First-principles data

Crystal, Space group, Case, expt., Method, Remark, Result
beta-Si3N4, P63/m, -, -, PBEsol-1/2, -, difference between the minimum direct gap and the fundamental gap in PBEsol-1/2 0.13 eV
cinnabar-type HgSe, -, H interstitial, -, "the study of a defect (r2SCAN+rVV10, against HSE06's band edges)", -, "H⁺ interstitial formation energy at the valence band edge 0.44 eV; defect formation energy E_f (EF at midgap, most favorable chemical potentials) 1.16 eV"
Cd2OTe, I-42d, F interstitial, -, a hydrogen-like model (on r2SCAN's band mass), a hydrogen-like estimate, donor level below the CBM 0.01 eV; deepest defect level measured from the nearest band edge 0.01 eV
niobium vanadium selenide (Nb3VSe6), P6322, (0001) face, -, r2SCAN, "on (0001), with the saddle 0.09 eV below the gas", r²SCAN barrier height Eb for dissociative chemisorption of gaseous NH3 0.00 eV
chromium iridium oxide (CrIrO4), Cmmm, -, -, r2SCAN, -, elongation of the equilibrium morphology 1.11; flatness of the Wulff construction 1.38; surface area fraction of the dominant form on the equilibrium crystal shape 44 %; mean surface energy of the equilibrium morphology 1.64 J/m2; formation energy at a particle size of 5 nm -1.439 eV/atom; equilibrium morphology sphericity 0.90
cubic Laves phase LaAl2 (311), Fd-3m, -, -, r2SCAN, -, surface energy 1.1 J/m2
hexagonal InGaO3 (10-10), P63/mmc, -, -, "HSE06, as a correction to r2SCAN+rVV10", -, HSE06 ionization potential 7.30 eV; electron affinity (EA) from the HSE06 hybrid functional 3.99 eV
potassium magnesium phosphide (KMgP), P4/nmm, (001) face, -, r2SCAN, -, VBM depth below vacuum 2.0 eV
Tl3V5O14, P31m, -, -, "a search for hops corrected in HSE06 (with a learned potential, which alone relaxed some or all structures)", here with no correction for the supercell's size, lowest barrier to long-range interstitial Cu migration with the HSE06 hybrid functional 0.682 eV
Sc8OsAu2, C2/m, -, -, r2SCANh, -, calculated electronic band gap 0.0 eV
hafnium cobalt germanide (Hf2CoGe2), C2/m, -, -, r2SCAN, -, magnetization M 0.0 μ_B/atom
La4Pd3Sn, Pmm2, -, -, BEEF-vdW, -, formation enthalpy -0.8 eV/atom
Cu2BeSnSe4, I-4, -, -, an optimally tuned hybrid (PBE-based), -, tuned fraction of short-range exact exchange 24.8 %; spread of the Wannier function used for tuning 4.34 Å²
lithium arsenide (Li5As4), C2/m, -, -, r2SCAN, -, B0 36 GPa
TeSe, P3121, -, -, r2SCAN+rVV10, -, hydrogenic acceptor binding energy 13.8 meV; acceptor Bohr radius 22.8 Å; Eb (hydrogenic donor) 3.8 meV; effective donor Bohr radius aD 90.4 Å; static dielectric constant for point-charge screening 21.3
lithium aluminum hydride (Li3AlH6), R-3, -, volume = 8.94 Å³/atom (diffraction), HSE06, -, mean atomic volume 9 Å³/atom